Within PBEsol+D4, rhombohedral TlKO2 [R-3m, no. 166] is found to have a wavenumber of the lowest-lying optical phonon at the Brillouin zone centre (negative if imaginary) of 106.7 cm⁻¹. Within MACE-MPA-0 (machine-learned potential), CrCuTe4 [P2/m] (+3% biaxial strain in the (100) plane) is found to have a wavenumber of the lowest-lying optical phonon at the Brillouin zone centre (negative if imaginary) of 46.71 cm⁻¹. orthorhombic MoC [Cmcm, no. 63] (cell parameters taken from MoB) was studied in r²SCAN, where its wavenumber of the lowest-lying optical phonon at the Brillouin zone centre (negative if imaginary) equals 101.5 cm⁻¹. tetragonal SnAl4Sb [P4/mmm, no. 123] was studied in HSE06, where its wavenumber of the lowest-lying optical phonon at the Brillouin zone centre (negative if imaginary) equals -35.85 cm⁻¹. Within HSE06, monoclinic Ga2Ag2S3Te [C2, no. 5] (biaxial ε∥ = -1.5%, (010) plane) is found to have a wavenumber of the lowest-lying optical phonon at the Brillouin zone centre (negative if imaginary) of 33.02 cm⁻¹. rhombohedral BaB2HfO6 [R-3c, no. 167] was studied in PBEsol, where its wavenumber of the lowest-lying optical phonon at the Brillouin zone centre (negative if imaginary) equals 46.82 cm⁻¹, its average electronic part of the relative permittivity equals 3.448, its directionally averaged long-wavelength refractive index equals 1.857 and its birefringence n∥ − n⊥ relative to the optic axis equals -0.145. cubic GaNiTa [F-43m, no. 216] (biaxial ε∥ = -2%, (001) plane) was studied in r²SCAN, where its wavenumber of the lowest-lying optical phonon at the Brillouin zone centre (negative if imaginary) equals 194.1 cm⁻¹. antifluorite Mg2Ge [Fm-3m, no. 225] was studied in PBEsol, where its wavenumber of the lowest-lying optical phonon at the Brillouin zone centre (negative if imaginary) equals 215.8 cm⁻¹. hexagonal Pd3Ru3Ge2Si [P-6, no. 174] was studied in PBEsol, where its wavenumber of the lowest-lying optical phonon at the Brillouin zone centre (negative if imaginary) equals 50.27 cm⁻¹. Within PBEsol, ScMnRhPt [F-43m] is found to have a wavenumber of the lowest-lying optical phonon at the Brillouin zone centre (negative if imaginary) of 130.2 cm⁻¹. Within SG4, rhombohedral ZnMgBa6Se8 [R32, no. 155] is found to have a wavenumber of the lowest-lying optical phonon at the Brillouin zone centre (negative if imaginary) of 34.80 cm⁻¹. Zr4NiPd [I422] was studied in PBEsol, where its wavenumber of the lowest-lying optical phonon at the Brillouin zone centre (negative if imaginary) equals 115.6 cm⁻¹. Within PBEsol, trigonal Ga2AlCo2 [P-3m1, no. 164] is found to have a wavenumber of the lowest-lying optical phonon at the Brillouin zone centre (negative if imaginary) of 150.5 cm⁻¹, an e-ph resistivity at room temperature (I ∥ ab) of 16.44 micro-ohm cm, a phonon-limited resistivity along the c axis at room temperature of 19.14 micro-ohm cm, an EPC constant λ of 0.329 and an electronic MFP λe (T = 300 K) of 5.413 nm. Within HSE06+D3, hexagonal YHBrI [P63mc, no. 186] (under uniaxial strain of -1% in the [0001] direction) is found to have a wavenumber of the lowest-lying optical phonon at the Brillouin zone centre (negative if imaginary) of 12.30 cm⁻¹. Within GFN1-xTB (tight binding), trigonal Ga4P2AsSb [P3m1, no. 156] is found to have a wavenumber of the lowest-lying optical phonon at the Brillouin zone centre (negative if imaginary) of 27.88 cm⁻¹. Within MACE-MPA-0 (machine-learned potential), cubic LiKSO4 [F-43m, no. 216] is found to have a wavenumber of the lowest-lying optical phonon at the Brillouin zone centre (negative if imaginary) of -116.7 cm⁻¹. Within SOGGA, SnCoGe [F-43m] is found to have a wavenumber of the lowest-lying optical phonon at the Brillouin zone centre (negative if imaginary) of 162.0 cm⁻¹. Within PBEsol, cubic In2Ge2S7 [Fd-3m, no. 227] is found to have a wavenumber of the lowest-lying optical phonon at the Brillouin zone centre (negative if imaginary) of -77.15 cm⁻¹. CaCu4In [F-43m] (+1.5% uniaxial strain along [001]) was studied in r²SCAN, where its wavenumber of the lowest-lying optical phonon at the Brillouin zone centre (negative if imaginary) equals 100.6 cm⁻¹. Within PBEsol, B2 MnPd [Pm-3m] (+1.8% shear strain between [110] and [001]) (remark: not the ground state) is found to have a wavenumber of the lowest-lying optical phonon at the Brillouin zone centre (negative if imaginary) of 202.1 cm⁻¹. Within PBEsol, rhombohedral AlIn3Se6 [R3, no. 146] is found to have a wavenumber of the lowest-lying optical phonon at the Brillouin zone centre (negative if imaginary) of 50.38 cm⁻¹. Within PBEsol, Hg3WN4 [I-42m] is found to have a wavenumber of the lowest-lying optical phonon at the Brillouin zone centre (negative if imaginary) of -27.48 cm⁻¹. Within r²SCAN, monoclinic ZnIn2GeN4 [Pm, no. 6] (cell parameters taken from In2ZnSnN4) is found to have a wavenumber of the lowest-lying optical phonon at the Brillouin zone centre (negative if imaginary) of 95.52 cm⁻¹. tetragonal Ru2CaGeAs [I4mm, no. 107] was studied in optB88-vdW, where its wavenumber of the lowest-lying optical phonon at the Brillouin zone centre (negative if imaginary) equals 127.4 cm⁻¹. tetragonal AlBP2 [P-4m2, no. 115] was studied in PET-OMat-S (machine-learned potential), where its wavenumber of the lowest-lying optical phonon at the Brillouin zone centre (negative if imaginary) equals 109.6 cm⁻¹. Within HSE06, cubic IrGe [P213, no. 198] is found to have a wavenumber of the lowest-lying optical phonon at the Brillouin zone centre (negative if imaginary) of 97.52 cm⁻¹. Within vdW-DF2, orthorhombic VSi2 [Fddd, no. 70] is found to have a wavenumber of the lowest-lying optical phonon at the Brillouin zone centre (negative if imaginary) of 187.8 cm⁻¹. Within HISS, trigonal Sn2NbCa3O9 [P-3m1, no. 164] (remark: doubtful: the run may have ended in a false, metastable or unconverged electronic or spin state) is found to have a wavenumber of the lowest-lying optical phonon at the Brillouin zone centre (negative if imaginary) of -191.8 cm⁻¹. Within HSE06, monoclinic TaTl2AgO4 [Cm, no. 8] is found to have a wavenumber of the lowest-lying optical phonon at the Brillouin zone centre (negative if imaginary) of 26.71 cm⁻¹. Experiment gives unstrained SnZnCu2Se4 (I-4) a thermal conductivity of 3.2 W/(m K) and a thermal conductivity of 3.3 W/(m K) (300 K). kesterite SnZnCu2Se4 [I-4, no. 82] (biaxial ε∥ = +2%, (001) plane) was studied in PBEsol, where its wavenumber of the lowest-lying optical phonon at the Brillouin zone centre (negative if imaginary) equals 58.30 cm⁻¹, its isotropic average of the lattice thermal conductivity tensor at room temperature equals 6.674 W/(m·K), its κph(300 K) perpendicular to the c axis equals 6.773 W/(m·K), its lattice thermal conductivity in the c direction at room temperature equals 6.477 W/(m·K) and its mean κ_lat of the monoisotopic crystal at room temperature equals 6.753 W/(m·K). Within PBEsol, ZrTiSi [I4/mmm] (-1.2% biaxial strain in the (001) plane) is found to have a wavenumber of the lowest-lying optical phonon at the Brillouin zone centre (negative if imaginary) of 143.7 cm⁻¹. trigonal ZnS [P3m1, no. 156] was studied in CHGNet 0.3.0+D3(BJ) (machine-learned potential), where its wavenumber of the lowest-lying optical phonon at the Brillouin zone centre (negative if imaginary) equals 24.12 cm⁻¹.